Computed values

| Crystal | Space group | experimental value | Method | Result |
|---|---|---|---|---|
| monoclinic K₂AgIn₃Se₆ | C2/c | volume 29.69 Å³/atom (293 K, diffraction) | r²SCAN+rVV10 | V/N 29.9 Å3/atom |
| MnRh2Ir | P4/mmm | - | DFT-r2SCAN | first-neighbor distance r(Mn–Ir) 2.68 angstrom; distance between nearest rhodium atoms 2.68 angstrom |
| triclinic C₁₁H₁₄N₃O₅P | P1̄ | - | r²SCAN+rVV10 | computed energy gap 4.18 eV |
| monoclinic Rb₂CuPuBr₆ | C2/m | - | r²SCAN+rVV10 | first-neighbor distance r(Cu–Br) 2.34 angstrom; first-neighbor distance r(Pu–Br) 2.84 angstrom; first-neighbor distance r(Rb–Br) 3.46 angstrom |
| trigonal Rb₂CuVBr₆ | P3̄m1 | - | r²SCAN+U+rVV10 | local magnetic moment on Cu -0.10 μB; local magnetic moment on V 1.92 μB |
| Nb4Mo3Mn | P4/mmm | - | DFT-r2SCAN | B_0 186 GPa |
| orthorhombic K₂SrCu(NO₂)₆ | Fmmm | - | DFT-r2SCAN | ΔE_hull 141 meV atom⁻¹; cohesive energy E_c 4.04 eV/atom; mass per unit volume 2.85 g/cm3 |
| monoclinic Ag₃SbSe₃ | P2₁/c | - | DFT-r2SCAN | centroid of the occupied Se 4p PDOS (E_VBM = 0) -2.72 eV |